| formula | space group | system | theory | remark | result | measured |
|---|---|---|---|---|---|---|
| zinc-blende GaAs | F-43m | - | GGA-PBEsol | - | volume 22.7 Å³/atom | volume 22.59 Å³/atom (diffraction) |
| tetragonal Ge | P4$_3$2$_1$2 | - | Tersoff (force field) | - | shear modulus (Hill average) 22.03 GPa; Young's modulus (Hill average) 54.13 GPa; elastic constant C11 87.91 GPa; elastic constant C12 36.91 GPa; elastic constant C13 16.67 GPa; elastic constant C33 31.51 GPa | Ge (Fd-3m): shear modulus 53 GPa, Young's modulus 129 GPa |
| zincblende CdTe | F-43m | - | GW (G0W0 from PBE) | - | calculated band gap 1.51 eV | band gap 1.45 eV (298 K) |
| cubic SrZrO$_3$ | Pm-3m | - | PET-OMAD-S (machine-learned potential) | - | longitudinal speed of sound in a polycrystal 7.177 km/s; transverse speed of sound in a polycrystal 4.077 km/s; elastic Debye temperature 559.0 K | - |
| Hf2ZrTiO8 | I-4 | - | HSE | - | calculated smallest direct gap 5.332 eV | - |
| cubic Ni-Ag-Sn compound Ni$_2$AgSn | F-43m | - | LDA | - | density of states within about 0.2 eV of the Fermi level 0.553 states/eV per atom; mean Fermi velocity 6.299 10⁵ m/s | - |
| rhombohedral GaInAsBi | R3m | lattice fixed to that of GaInAsSb | GGA-PBE | - | calculated band gap 0.00 eV | - |
| tetragonal ordered Zr$_{0.5}$Ti$_{0.5}$O$_2$ | I-4m2 | - | GW (G0W0 from PBE) | - | calculated smallest direct gap 4.193 eV | Zr0.5Ti0.5O2 (alloy, Pbcn): band gap 3.65 eV (diffuse reflectance at room temperature) |
| hexagonal Li-Hg-Sn compound LiHgSn | P6$_3$/mmc | - | GGA-PBEsol | - | volume 22.0 Å³/atom | - |
| monoclinic ordered Ta$_{1.5}$Nb$_{0.5}$O$_5$ | Pm | under biaxial strain of -2.4% in the (001) plane | GGA-PBE | - | calculated smallest direct gap 2.899 eV | - |
| cubic W-Ru compound WRu$_3$ | Pm-3m | - | PET-OMat-S (machine-learned potential) | - | bulk modulus 291 GPa | - |
| rhombohedral LaYLu$_2$O$_6$ (lanthanum yttrium lutetium oxide) | R32 | - | HSE06@PBE | - | calculated band gap 5.71 eV | - |
| hexagonal Li-Cd compound LiCd$_2$ | P6/mmm | - | GGA-PBEsol | - | density 6.454 g/cm³; mean distance to the nearest neighbour 2.843 Å; lattice constant a 4.839 Å; lattice constant c 2.941 Å; mean distance from the Cd site to its 11 nearest neighbours 3.019 Å | - |
| rhombohedral Mg$_2$TiSiO$_6$ | R3 | [0001] axis strained uniaxially by +1% | GGA-PBE | - | calculated smallest direct gap 3.439 eV | - |
| hexagonal ordered Ta$_{0.5}$Nb$_{0.5}$C | P-6m2 | under biaxial strain of +1.5% in the (10-10) plane | PET-OMat-S (machine-learned potential) | - | energy relative to the unstrained cell 8.438 meV/atom; mean in-plane stress, positive in tension 7.732 GPa | - |
| orthorhombic Ni-Au-Cu-Sn compound Ni$_6$AuCu$_2$Sn$_3$ | Immm | under biaxial strain of -1% in the (100) plane | GGA-PBEsol | - | density of states within about 0.4 eV of the Fermi level 0.535 states/eV per atom; energy relative to the unstrained cell 2.170 meV/atom; mean in-plane stress, positive in tension -2.608 GPa | - |
| trigonal ordered ZnS$_{0.5}$Se$_{0.5}$ | P3m1 | [11-20] axis strained uniaxially by +2% | r²SCAN | - | calculated band gap 1.86 eV | - |
| ThPt2Si2 | I4/mmm | - | LAK | - | density of states within about 0.2 eV of the Fermi level 0.446 states/eV per atom | - |
| TiCr3Al2C2 | P3m1 | +1% uniaxial strain along [11-20] | GGA-PBEsol | - | volume 11.5 Å³/atom | - |
| CdHg2Zn3Te6 | Cm | - | Stillinger-Weber (force field) | - | bulk modulus 49 GPa | - |
| cubic ordered Mg$_{0.5}$Zn$_{0.5}$ | Pm-3m | under 7.5 GPa pressure | LDA | - | volume 14.8 Å³/atom | - |
| orthorhombic MgHgH$_3$F | Amm2 | - | PBE+D3(BJ) | - | formation energy -0.53 eV/atom | - |
| cubic PdTe$_2$ (palladium telluride) | Pa-3 | under 3 GPa pressure | GGA-PBEsol | without LO-TO splitting | highest zone-center phonon frequency 184 cm-1 | - |
| monoclinic Cu-In-Au-Sn compound CuIn$_4$AuSn$_4$ | C2 | under biaxial strain of -0.75% in the (001) plane | GGA-PBEsol | doubtful: the k-mesh, or the interpolation on it, may be too coarse | density of states within about 0.2 eV of the Fermi level 0.391 states/eV per atom | - |